Calculated properties

PBE gives NiPt₃Ti₄Si₈ in Pm a formation energy of -0.49 eV atom⁻¹. RPBE predicts that copper aluminium ditelluride (CuAlTe₂) in R3m has a N(E) within ~0.2 eV of E_F of 0.085 states/eV per atom. As measured, unstrained SrTiO3 (cubic perovskite, Pm-3m) has a highest zone-centre phonon of 546 cm⁻¹ (earlier experimental reports). PBEsol gives cubic strontium titanium oxide (-1% biaxial strain in the (111) plane) (remark: without LO-TO splitting) a highest optical phonon frequency at Γ of 558 1/cm. Measurements on unstrained NiSi2 (Fm-3m) find a volume of 13.17 Å³/atom (diffraction). PBEsol gives nickel disilicide (NiSi₂) in Fm3̄m (+1% biaxial strain in the (001) plane) a cell volume per atom of 13.2 Å³/atom.